Simulation summary

VZrGe2 in Cmmm, at 5 GPa / MACE-MPA-0 (machine-learned potential) / average volume per atom: 16.3 Å3/atom
TaCr2 in Fd-3m / PBE / heat of formation: -0.12 eV per atom [experiment: formation enthalpy = -27 kJ/mol (at 298 K, from earlier thermochemical measurements)]